Calculated properties

LDA gives a (0001) slab of Fe3Sn in P6_3/mmc, no. 194 (8.5 Å film) a magnetization M of 1.60 μB/atom. PBEsol gives GdPd3 in Pm-3m, no. 221 a magnetization M of 1.78 μB/atom. As measured, GdPd3 (Pm-3m) has a saturation moment per atom of 1.75 μB (cubic AuCu3 type, 1.8 K, isothermal magnetisation). r²SCAN predicts that a (11-20) slab of RuCoNi in P3m1, no. 156 (3.8 Å film) has a magnetization M of 1.20 μB/atom. LDA (VWN) predicts that a (0001) slab of hcp Co in P6_3/mmc, no. 194 (15.9 Å film) has a magnetization M of 1.58 μB/atom. PBE gives a (010) slab of NaLaNi2O4 in Amm2, no. 38 (9.1 Å film) (remark: doubtful) a magnetization M of 0.11 μB/atom. SCAN predicts that Mo4FeCoB4 in P4/m has a magnetization M of 0.35 μB/atom. PBEsol predicts that a (10-10) surface slab of MnSb (about 10 Å thick) has a magnetization M of 1.53 μB/atom. r²SCAN+rVV10 gives a 2D sheet of CrBr2 in C2/m, no. 12 (2 layers) (remark: not the ground state) a magnetization M of 1.33 μB/atom. PBE+D3(BJ) predicts that VSn2S6 in C2/m, no. 12 has a magnetization M of 0.11 μB/atom. LDA gives a (110) slab of FeCoB in Fmmm, no. 69 (3.5 Å film) a magnetization M of 1.06 μB/atom. PBEsol gives a (101) slab of FeO in P4_2/mmc, no. 131 (7.3 Å film) (remark: not the ground state) a magnetization M of 1.47 μB/atom. PBEsol gives the (001) surface of Fe2CoNi in Cmcm (4.0 Å film) a magnetization M of 2.02 μB/atom.